When LaLuO3 (Pnma) is measured, the optical gap is 5.6 eV (at an unstated temperature, on a single crystal).
Task: estimate the HSE result for perovskite lanthanum lutetium oxide.
Answer: computed least direct gap 6.37 eV

Task: estimate the r²SCAN result for the (100) facet of Nd3Rh3Si in C2/m.
Answer: work function 2.8 eV

Q: What does r²SCAN give for the (103) surface of CaTh4As5 in Immm?
A: The surface energy is 1.0 J/m2.

Q: What does r²SCAN+U give for FeZrSbO6 in P312?
A: The bulk modulus is 206 GPa.